First-principles data

Ga4NAs2Sb (space group I-42m, No. 121), at 1.5 GPa
functional: hybrid DFT (HSE06)
theoretical band gap: 1.1 eV

SrO2 (space group Cmcm, No. 63)
functional: DFT (r2SCAN)
volume: 17 Å³/atom
lab value: SrO2 (I4/mmm): volume 13.76 Å³/atom (diffraction)

RbSnInCl6 (space group P312, No. 149)
functional: DFT (r2SCAN)
shear modulus (Hill average): 2.62 GPa
Young's modulus (Hill average): 7.40 GPa
elastic constant C11: 25.00 GPa
elastic constant C12: 22.45 GPa
elastic constant C13: 10.36 GPa
elastic constant C33: 11.51 GPa

GaAl2N2P (space group P2_1, No. 4)
functional: PET-OMAD-S (machine-learned potential)
remark: without LO-TO splitting
highest zone-center phonon frequency: 663 cm-1

B4PAsSb2 (space group Amm2, No. 38)
functional: DFT (r2SCAN)
remark: without LO-TO splitting
highest zone-center phonon frequency: 702 cm-1

RaCd2Sb2 (space group P-3m1, No. 164), at 4 GPa
functional: DFT (PBEsol)
volume: 30 Å³/atom

Cu2Ge (space group Fm-3m, No. 225)
functional: WC
remark: without LO-TO splitting
highest zone-center phonon frequency: 215 cm-1

KNaMgSiS4 (space group I222)
functional: HSE06+BSE
refractive index at 589 nm with excitons: 2.288

WCrN (space group P4/nmm, No. 129)
functional: hybrid DFT (HSE06)
formation energy: 0.2 eV/atom

CuGaC4P3N (space group R3m, No. 160)
functional: r2SCAN+D3(BJ)-ATM
remark: doubtful: the cell and its end members may not have kept one structure
energy of mixing from CuGaC4N4 and CuGaC4P4 in the P-43m structure: -30.61 meV/atom

CrMn2Ga (space group Fm-3m, No. 225), under biaxial strain of +1.2% in the (001) plane
functional: BLYP
density of states within about 0.2 eV of the Fermi level: 1.017 states/eV per atom
mean Fermi velocity: 2.573 10⁵ m/s
spin polarisation near the Fermi level: -38.33 %
largest spin moment on one atom: 3.355 μB

ZnPb2Br5Cl (space group Cm, No. 8)
functional: PET-OMat-S (machine-learned potential)
formation energy: -1.1 eV/atom

Nb2Ru3In (space group P4/mmm, No. 123)
functional: DFT (PBEsol)
resistivity times mean free path, ρλ (along c): 103.0 10⁻¹⁶ Ω m²

NaNCO (space group R3m, No. 160)
functional: r2SCAN+rVV10
hole mass (harmonic mean over directions): 2.204 m_e

Ti4RhCu (space group Cmmm)
functional: DFT (r2SCAN)
theoretical band gap: 0.0 eV

RbCeS2 (space group R-3m, No. 166), [1-100] axis strained by +2.4%, remaining dimensions unchanged
functional: DFT (r2SCAN)
remark: without LO-TO splitting
highest zone-center phonon frequency: 240 cm-1

K3F2Cl (space group P-3m1, No. 164)
functional: hybrid DFT (HSE06)
volume: 23 Å³/atom

La3LuO6 (space group P3m1), at 10 GPa
functional: hybrid DFT (HSE06)
change in volume: -6.808 %

WZrS2Se2 (space group P3m1), +1.6% biaxial strain in the (0001) plane, other dimensions held
functional: rVV10
density of states within about 0.2 eV of the Fermi level: 0.345 states/eV per atom
energy relative to the unstrained cell: 6.816 meV/atom
mean in-plane stress, positive in tension: 2.982 GPa

Ag2ZnSiTe4 (space group I-42m)
functional: DFT (r2SCAN)
volume: 30 Å³/atom

Hf2IrPtCu2Al2 (space group P-4m2, No. 115)
functional: PET-MAD-S 1.6 (machine-learned potential)
elastic constant C44: 47.76 GPa
Poisson's ratio (Hill average): 0.390
longitudinal speed of sound in a polycrystal: 4.118 km/s
transverse speed of sound in a polycrystal: 1.750 km/s
elastic Debye temperature: 236.8 K

NbZrSnSe6 (space group R3, No. 146)
functional: r2SCAN+rVV10
formation energy: -0.9 eV/atom

MnPt5Fe2 (space group I4/mmm)
functional: HSEsol
remark: not the ground state
density of states within about 0.2 eV of the Fermi level: 0.364 states/eV per atom
spin polarisation near the Fermi level: 1.02 %
largest spin moment on one atom: 4.346 μB

BiSCl (space group P3m1, No. 156)
functional: HSE06+D3
theoretical smallest direct gap: 2.473 eV
lab value: BiSCl (SbSI type, Pnma): band gap 1.89 eV